{"formula": "tetragonal BeMnSe₂", "sg": "P4̄m2", "xc": "DFT (r2SCAN)", "mass per unit volume [g/cm^3]": 4.353, "mean nearest-neighbour distance [Å]": 2.342, "mean bond length at the Be site for 4-fold coordination [Å]": 2.281, "mean bond length at the Mn site for 4-fold coordination [Å]": 2.524}
{"formula": "tetragonal TeZr₃", "sg": "P4/mmm", "xc": "DFT-PBEsol", "lowest optical phonon frequency at Γ (imaginary shown as negative) [cm^-1]": 125.5}
{"formula": "Ni8PtSi3", "sg": "P-1", "case": "middle pair", "xc": "DFT-PBEsol", "remark": "doubtful: the cells may differ in a second way, such as a distortion that only some of them made, so their differences needn't come from the stated change", "E(pair) − E(isolated defects) [eV]": -0.344}
{"formula": "YMn4Si2", "sg": "Cmmm", "xc": "r²SCAN+rVV10", "remark": "doubtful: it includes the strain energy of another functional's geometry", "heat of formation [eV/atom]": -0.29}
{"formula": "hexagonal Ca₂Ga₃Ru(101̄0) surface", "sg": "P6₃/mmc", "case": "9.5 Å film", "xc": "DFT (r2SCAN)", "work function Φ [eV]": 2.64}
{"formula": "monoclinic Pb₂SeTe", "sg": "P2/m", "case": "sulfur on the selenium site (S_Se) (site 2 of 2), 1 in 6", "xc": "DFT (r2SCAN)", "ΔE_sub [eV]": 0.08}
{"formula": "tetragonal Rb₄SSe", "sg": "P4/mmm", "xc": "r²SCAN+D3(BJ)", "average electron effective mass [m_0]": 0.34}
{"formula": "rhombohedral CuNi₂PdSc₄", "sg": "R3̄m", "case": "neutral antisite copper on the scandium sublattice (Cu_Sc) (next to 3 Cu, 4 Ni and 1 Pd), 32-atom cell", "xc": "DFT (r2SCAN)", "avg. 1NN radial relaxation around the defect (+ outward, − inward) [Å]": 0.009, "maximum host-atom displacement [Å]": 0.121}
{"formula": "orthorhombic Ta₂Ti₂Zn", "sg": "Fmmm", "xc": "PBEsol+DMFT", "largest paramagnetic-state d-shell local moment at long times [Bohr magnetons]": 0.291, "maximum short-time (τ = 0) d-shell moment [Bohr magnetons]": 1.687, "QP mass enhancement": 1.191}
{"formula": "orthorhombic IrSiTi", "sg": "Pnma", "case": "chromium on the titanium site (Cr_Ti), 1 in 8", "xc": "DFT (r2SCAN)", "near-Fermi-level density of states (DOS, window half-width ≈ 0.4 eV) [states/eV per atom]": 0.537, "electron spin polarization in an energy window around E_F [%]": -8.94, "total magnetic moment per cell [Bohr magnetons]": 1.04, "largest local magnetic moment (spin contribution) [Bohr magnetons]": 3.103}
{"formula": "monoclinic O₈V₃Zn₂", "sg": "C2/m", "case": "neutral oxygen vacancy (Vac_O) (site 1 of 3), 26-atom cell", "xc": "DFT (r2SCAN)", "remark": "doubtful: the cells may be in different spin or electronic states, so their differences needn't come from the stated change", "calculated maximum gap around the Fermi energy [eV]": 1.068, "calculated energy gap between occupied and unoccupied states [eV]": 0.172}
{"formula": "MgTa2O6", "sg": "P42/mnm", "case": "Sn substituting for Mg, 1 in 4", "experiment": "undoped MgTa2O6 (P42/mnm): band gap 4.28 eV (absorption edge in optical transmission)", "xc": "DFT (r2SCAN)", "calculated maximum gap around the Fermi energy [eV]": 2.017, "calculated energy gap between occupied and unoccupied states [eV]": 0.480}
{"formula": "FeCo5Pd2", "sg": "P3m1", "xc": "DFT-PBEsol", "net magnetic moment μ [Bohr magnetons per atom]": 1.42}
{"formula": "trigonal Ga₅InN₅Sb", "sg": "P3m1", "case": "neutral gallium vacancy (V_Ga) (site 2 of 5), 36-atom cell, from the pure elements", "xc": "r²SCAN+SOC", "remark": "doubtful: it includes the strain energy of another functional's geometry", "defect formation enthalpy ΔH_f [eV]": 1.14}
{"formula": "HgPF6Br", "sg": "P1", "xc": "rVV10", "remark": "doubtful", "harmonic mean of the directional hole effective masses [m_0]": 6.466}
{"formula": "monoclinic Ag₂Br₄Pb(110) surface", "sg": "C2/m", "case": "12.7 Å film", "xc": "DFT-PBEsol", "mean nearest-neighbour distance [Å]": 2.666, "film thickness t from the outermost nuclear positions [Å]": 11.38, "shortest interatomic distance [Å]": 2.589}